{"compound": "AmCs₂F₆", "space_group": "P3̄m1", "method": "HSE", "computed min. direct gap [eV]": 3.48}
{"compound": "CrBi₂K₃Se₆", "space_group": "C2/m", "method": "HSE", "computed min. direct gap [eV]": 1.89, "bandgap calculated with spin–orbit coupling (SOC) [eV]": 1.65}
{"compound": "ZnFr₂Se₂", "space_group": "Ibam", "method": "HSE", "computed min. direct gap [eV]": 2.85, "bandgap calculated with spin–orbit coupling (SOC) [eV]": 2.62, "computed minimum vertical band gap in the presence of SOC [eV]": 2.69}
{"compound": "W₂Nd₂O₉", "space_group": "P2₁/c", "method": "HSE", "remark": "4f levels left out", "computed min. direct gap [eV]": 4.79, "bandgap calculated with spin–orbit coupling (SOC) [eV]": 4.74, "computed minimum vertical band gap in the presence of SOC [eV]": 4.74}
{"compound": "SrS₂H₂", "space_group": "P3̄m1", "method": "HSE", "computed min. direct gap [eV]": 4.83, "bandgap calculated with spin–orbit coupling (SOC) [eV]": 4.53}
{"compound": "TiAs₂O₇", "space_group": "C2/c", "method": "GW (G0W0@r2SCAN)", "computed min. direct gap [eV]": 5.41, "QP weight at the VBM": 0.74, "QP weight at the CBM": 0.74, "bandgap calculated with spin–orbit coupling (SOC) [eV]": 5.24, "computed minimum vertical band gap in the presence of SOC [eV]": 5.41}
{"compound": "La₂SeSF₂", "space_group": "P4mm", "method": "HSE", "computed min. direct gap [eV]": 2.18, "bandgap calculated with spin–orbit coupling (SOC) [eV]": 2.05, "computed minimum vertical band gap in the presence of SOC [eV]": 2.05}
{"compound": "ordered Hg₀.₈Cd₀.₂Te", "space_group": "P3m1", "method": "HSE", "computed min. direct gap [eV]": 0.18, "bandgap calculated with spin–orbit coupling (SOC) [eV]": 0.00, "experiment": "Hg0.8Cd0.2Te (alloy, F-43m): band gap = 0.15 eV (295 K, standard empirical value)"}
{"compound": "Sr4Al6O12Te", "space_group": "I-43m", "method": "GW (G0W0@r2SCAN)", "computed min. direct gap [eV]": 4.99, "QP weight at the VBM": 0.80, "QP weight at the CBM": 0.85, "bandgap calculated with spin–orbit coupling (SOC) [eV]": 4.81, "computed minimum vertical band gap in the presence of SOC [eV]": 4.81}
{"compound": "Dy₂TbCs₃Se₆", "space_group": "C2/m", "method": "HSE", "remark": "4f levels left out", "computed min. direct gap [eV]": 3.03}
{"compound": "C₂₀H₂₈N₆O₆", "space_group": "P1̄", "method": "HSE", "computed min. direct gap [eV]": 4.16, "bandgap calculated with spin–orbit coupling (SOC) [eV]": 4.11}
{"compound": "Q-phase NbNaO₃", "method": "HSE", "computed min. direct gap [eV]": 3.84, "bandgap calculated with spin–orbit coupling (SOC) [eV]": 3.84, "experiment": "optical gap = 3.52 eV (at an unstated temperature, from a diffuse-reflectance Tauc plot, on a powder)"}